DFT results

| Compound | Space group | Theory | Result | experiment |
|---|---|---|---|---|
| Zr2SiGeO8 | I-4m2 | DFT-HSE06 | elastic constant C44 98.17 GPa; Poisson's ratio (Hill average) 0.306; longitudinal speed of sound in a polycrystal 8.368 km/s; transverse speed of sound in a polycrystal 4.425 km/s; elastic Debye temperature 656.3 K | - |
| tetragonal ordered Cd0.25Zn0.5Hg0.25Te | I-4, #82 | DFT-r2SCAN | elastic constant C44 26.37 GPa; Poisson's ratio (Hill average) 0.313; longitudinal speed of sound in a polycrystal 3.354 km/s; transverse speed of sound in a polycrystal 1.751 km/s; elastic Debye temperature 184.6 K | - |
| SrCa2NSb | P4/mmm | vdW-DF2 | elastic constant C44 37.59 GPa; Poisson's ratio (Hill average) 0.180; longitudinal speed of sound in a polycrystal 5.225 km/s; transverse speed of sound in a polycrystal 3.264 km/s; elastic Debye temperature 361.5 K | - |
| CaHfN2 | R-3m | DFT-PBEsol | elastic constant C44 124.4 GPa; Poisson's ratio (Hill average) 0.194; longitudinal speed of sound in a polycrystal 6.786 km/s; transverse speed of sound in a polycrystal 4.181 km/s; elastic Debye temperature 588.2 K | - |
| MnFe2Co2 | P3m1 | PET-OMat-S (machine-learned potential) | elastic constant C44 100.9 GPa; Poisson's ratio (Hill average) -0.032 | - |
| tetragonal MoW2Ta3 | P4/mmm, #123 | EAM (force field) | elastic constant C44 112.2 GPa; Poisson's ratio (Hill average) 0.317; longitudinal speed of sound in a polycrystal 4.676 km/s; transverse speed of sound in a polycrystal 2.421 km/s; elastic Debye temperature 315.3 K | - |
| cubic InAgCa2 | Fm-3m, #225 | DFT-r2SCAN | elastic constant C44 32.84 GPa; Poisson's ratio (Hill average) 0.292; longitudinal speed of sound in a polycrystal 3.725 km/s; transverse speed of sound in a polycrystal 2.020 km/s; elastic Debye temperature 224.2 K | - |
| tetragonal In2Co | I4/mcm, #140 | MACE-MPA-0 (machine-learned potential) | elastic constant C44 37.32 GPa; Poisson's ratio (Hill average) 0.251; longitudinal speed of sound in a polycrystal 3.918 km/s; transverse speed of sound in a polycrystal 2.261 km/s; elastic Debye temperature 280.3 K | - |
| tetragonal RhRuCaC2 | I-4m2, #119 | PET-OMAD-S (machine-learned potential) | elastic constant C44 20.80 GPa; Poisson's ratio (Hill average) 0.300 | - |
| KNaLiLaI6 | R3 | DFT-PBEsol | elastic constant C44 4.97 GPa; highest zone-centre vibration of the computed cell 198.5 cm⁻¹; energy of mixing from KNa2LaI6 and KLi2LaI6 in the R3 structure -0.823 meV/atom; Poisson's ratio (Hill average) 0.348; longitudinal speed of sound in a polycrystal 2.211 km/s; transverse speed of sound in a polycrystal 1.068 km/s | - |
| tetragonal Zn2Ag4Ca | I4/mmm, #139 | PET-OMat-S (machine-learned potential) | elastic constant C44 9.83 GPa; Poisson's ratio (Hill average) 0.425 | - |
| tetragonal PdRb2H4 | I4/mmm, #139 | DFT-HSE06 | elastic constant C44 5.79 GPa; Poisson's ratio (Hill average) 0.292; longitudinal speed of sound in a polycrystal 2.692 km/s; transverse speed of sound in a polycrystal 1.460 km/s; elastic Debye temperature 173.8 K | - |
| tetragonal Ca2Ba2P2O | I4/mmm, #139 | DFT-HSE06 | elastic constant C44 26.89 GPa; Poisson's ratio (Hill average) 0.228; longitudinal speed of sound in a polycrystal 5.060 km/s; transverse speed of sound in a polycrystal 3.003 km/s; elastic Debye temperature 335.5 K | - |
| tetragonal Al4CuCo2 | I4/mmm, #139 | MACE-MPA-0 (machine-learned potential) | elastic constant C44 44.22 GPa; Poisson's ratio (Hill average) 0.354; longitudinal speed of sound in a polycrystal 5.827 km/s; transverse speed of sound in a polycrystal 2.768 km/s; elastic Debye temperature 389.5 K | - |
| tetragonal Al7Ni4Co3 | P4mm, #99 | PET-OMat-S (machine-learned potential) | elastic constant C44 127.3 GPa; Poisson's ratio (Hill average) 0.297 | - |
| trigonal Ca2RaSb2 | P-3m1, #164 | PET-MAD-S 1.6 (machine-learned potential) | elastic constant C44 20.99 GPa; Poisson's ratio (Hill average) 0.277; longitudinal speed of sound in a polycrystal 3.498 km/s; transverse speed of sound in a polycrystal 1.941 km/s; elastic Debye temperature 187.0 K | - |
| tetragonal In2IrO6 | P42/mnm, #136 | MACE-MPA-0 (machine-learned potential) | elastic constant C44 51.31 GPa; Poisson's ratio (Hill average) 0.346 | - |
| hexagonal NbHfCS | P-6m2, #187 | PET-OMat-S (machine-learned potential) | elastic constant C44 134.4 GPa; Poisson's ratio (Hill average) 0.238; longitudinal speed of sound in a polycrystal 6.107 km/s; transverse speed of sound in a polycrystal 3.583 km/s; elastic Debye temperature 485.8 K | - |
| hexagonal Bi5NbLa3 | P63/mcm, #193 | PET-OMat-S (machine-learned potential) | elastic constant C44 26.14 GPa; highest zone-centre vibration of the computed cell 148.5 cm⁻¹; Poisson's ratio (Hill average) 0.294; longitudinal speed of sound in a polycrystal 3.030 km/s; transverse speed of sound in a polycrystal 1.638 km/s; elastic Debye temperature 174.7 K | - |
| LaYSc6 | P-6m2 | PET-OMat-S (machine-learned potential) | elastic constant C44 22.44 GPa; Poisson's ratio (Hill average) 0.290 | - |
| Hf3PdNiCuAl3 | P-6 | PET-OMat-S (machine-learned potential) | elastic constant C44 83.69 GPa; highest zone-centre vibration of the computed cell 333.4 cm⁻¹; Poisson's ratio (Hill average) 0.310; longitudinal speed of sound in a polycrystal 4.636 km/s; transverse speed of sound in a polycrystal 2.432 km/s; elastic Debye temperature 317.9 K | - |
| Mn3Cu4Ge2 | P-62m | SevenNet-0 (machine-learned potential) | elastic constant C44 42.34 GPa; Poisson's ratio (Hill average) 0.317; longitudinal speed of sound in a polycrystal 4.165 km/s; transverse speed of sound in a polycrystal 2.157 km/s; elastic Debye temperature 307.2 K | - |
| chalcopyrite SnCdAs2 | I-42d, #122 | DFT-PBEsol | elastic constant C44 32.25 GPa; Poisson's ratio (Hill average) 0.310; longitudinal speed of sound in a polycrystal 3.938 km/s; transverse speed of sound in a polycrystal 2.067 km/s; elastic Debye temperature 227.0 K | transverse speed of sound = 2.06 km/s, Debye temperature = 234 K (chalcopyrite, calorimetric, 0 K value, low-temperature specific heat) |
| Mg3PdAl3Sn2 | P-62m | MACE-MPA-0 (machine-learned potential) | elastic constant C44 23.25 GPa; highest zone-centre vibration of the computed cell 282.6 cm⁻¹; Poisson's ratio (Hill average) 0.355; longitudinal speed of sound in a polycrystal 4.273 km/s; transverse speed of sound in a polycrystal 2.026 km/s; elastic Debye temperature 247.8 K | - |
| alpha-quartz GeO2 | P3221 | DFT-PBEsol | elastic constant C44 31.72 GPa; Poisson's ratio (Hill average) 0.231; longitudinal speed of sound in a polycrystal 4.115 km/s; transverse speed of sound in a polycrystal 2.435 km/s; elastic Debye temperature 336.3 K | C44 = 37 GPa (single crystal, Brillouin scattering), longitudinal speed of sound = 4.1 km/s (α-quartz, polycrystal), transverse speed of sound = 2.55 km/s (α-quartz, polycrystal); GeO2 (amorphous): Poisson's ratio = 0.192; GeO2 (tetragonal, P42/mnm): Debye temperature = 870 K |
| hexagonal Ga3Zn6Sr2 | P-62m, #189 | MACE-MPA-0 (machine-learned potential) | elastic constant C44 18.56 GPa; Poisson's ratio (Hill average) 0.282; longitudinal speed of sound in a polycrystal 3.554 km/s; transverse speed of sound in a polycrystal 1.957 km/s; elastic Debye temperature 235.8 K | - |
| cubic FeWV2 | Fm-3m, #225 | SG4 | elastic constant C44 99.64 GPa; Poisson's ratio (Hill average) 0.296; longitudinal speed of sound in a polycrystal 6.130 km/s; transverse speed of sound in a polycrystal 3.298 km/s; elastic Debye temperature 468.2 K | - |
| tetragonal GaFe5V4 | P4/mmm, #123 | PET-OMat-S (machine-learned potential) | elastic constant C44 83.06 GPa; Poisson's ratio (Hill average) 0.338; longitudinal speed of sound in a polycrystal 5.925 km/s; transverse speed of sound in a polycrystal 2.929 km/s; elastic Debye temperature 428.6 K | - |
| tetragonal Pd2Pt5Mg | I4/mmm, #139 | EAM (force field) | elastic constant C44 70.11 GPa; Poisson's ratio (Hill average) 0.393; longitudinal speed of sound in a polycrystal 4.311 km/s; transverse speed of sound in a polycrystal 1.810 km/s; elastic Debye temperature 246.0 K | - |
| rhombohedral CuRb5Sb2 | R-3m, #166 | DFT-HSE06 | elastic constant C44 1.87 GPa; Poisson's ratio (Hill average) 0.357; longitudinal speed of sound in a polycrystal 2.429 km/s; transverse speed of sound in a polycrystal 1.146 km/s; elastic Debye temperature 111.7 K | - |
| tetragonal SnGaPt4 | P4/mmm, #123 | MACE-MPA-0 (machine-learned potential) | elastic constant C44 40.81 GPa; Poisson's ratio (Hill average) 0.390 | - |
| rhombohedral Al12NiCo3Ta8 | R-3m, #166 | MACE-MPA-0 (machine-learned potential) | elastic constant C44 104.4 GPa; highest zone-centre vibration of the computed cell 461.7 cm⁻¹; energy of mixing from Ta2NiAl3 and Ta2CoAl3 in the R-3m structure 0.694 meV/atom; Poisson's ratio (Hill average) 0.258; longitudinal speed of sound in a polycrystal 5.855 km/s; transverse speed of sound in a polycrystal 3.343 km/s | - |